First-principles data

* Li2HgSe in Fm-3m: r2SCAN volume per atom 19.2 Å³/atom
* Pb3Ge5 in R3m: PET-MAD-S 1.6 (machine-learned potential) volume per atom 28.9 Å³/atom
* B2 CoAl in Pm-3m, +2% biaxial strain in the (111) plane: HSE03 volume per atom 11.5 Å³/atom
* trigonal ordered Rb₀.₅Na₀.₅CuSe in P3̄m1: r2SCAN volume per atom 22.8 Å³/atom
* orthorhombic CuRbO₂ in Cmcm: PBEsol+D3(BJ) volume per atom 18.3 Å³/atom; vs experimental value: volume = 19.50 Å³/atom (diffraction)
* tetragonal HgCd₂Se₃ in P4̄m2: Stillinger-Weber (force field) volume per atom 27.8 Å³/atom
* tetragonal ordered Mg₀.₅Cd₀.₅S in P4/mmm: optB88-vdW volume per atom 19.8 Å³/atom
* LaIr2B2N in I4/mmm: r²SCAN-L volume per atom 12.9 Å³/atom